DFT results

| compound | symmetry | case | theory | remark | result | observed |
|---|---|---|---|---|---|---|
| Ca3MgIn12 | P4/mmm, no. 123 | neutral indium vacancy (V_{In}) (site 5 of 5), 32-atom supercell | HSE06 hybrid DFT | - | density of states within about 0.4 eV of the Fermi level 0.449 states/eV per atom | - |
| Ba2OTe | P4/nmm | Br substituting for O, 1 in 8 | r2SCAN meta-GGA | doubtful | net spin moment of the cell 0.002 μB; largest spin moment on one atom 0.000 μB | - |
| Ti5Sn3 | P6_3/mcm, no. 193 | - | MS1 | - | density of states within about 0.4 eV of the Fermi level 0.803 states/eV per atom | - |
| YbRu2Si2 | I4/mmm | (100) surface, 8.3 Å film | HSE06 hybrid DFT | - | work function 4.35 eV | - |
| V3C | Cmcm, no. 63 | silicon on the carbon site (Si_{C}), 1 of 6 replaced | r2SCAN+rVV10 | - | density of states within about 0.4 eV of the Fermi level 0.565 states/eV per atom | - |
| HfZrTaWSi2 | Pmn2_1, no. 31 | - | DFT (PBEsol) | - | formation energy -0.76 eV per atom | - |
| SrPdBi2O6 | R3, no. 146 | silicon on the bismuth site (Si_{Bi}) (site 2 of 2), 1 of 8 replaced | DFT-LDA | doubtful: it includes the strain energy of another functional's geometry | substitution energy -2.21 eV | - |
| Hf2PdNiSi4 | Pm, no. 6 | neutral palladium antisite on the silicon site (Pd_{Si}) (site 3 of 4), 32-atom supercell | HSE06 hybrid DFT | - | density of states within about 0.4 eV of the Fermi level 0.366 states/eV per atom | - |
| Ni4Cu3 | I4/mmm, no. 139 | - | DFT (PBEsol) | - | lowest optical phonon at the zone centre (negative if imaginary) 87.62 cm⁻¹ | - |
| YbZn2As2 | P-3m1, no. 164 | - | r2SCAN meta-GGA | 4f levels left out | density of states within about 0.2 eV of the Fermi level 1.429 states/eV per atom | - |
| (001)-oriented Ca2BN2Cl surface | Pnma, no. 62 | 13.4 Å slab | optB88-vdW | doubtful: the gap is so narrow that the bands may be crossed or inverted | calculated band gap 0.10 eV | bulk Ca2BN2Cl (Pnma): band gap 3.99 eV (powder, diffuse reflectance) |
| Co3Ga4 | R-3m | - | r2SCAN meta-GGA | - | density of states within about 0.2 eV of the Fermi level 0.691 states/eV per atom | - |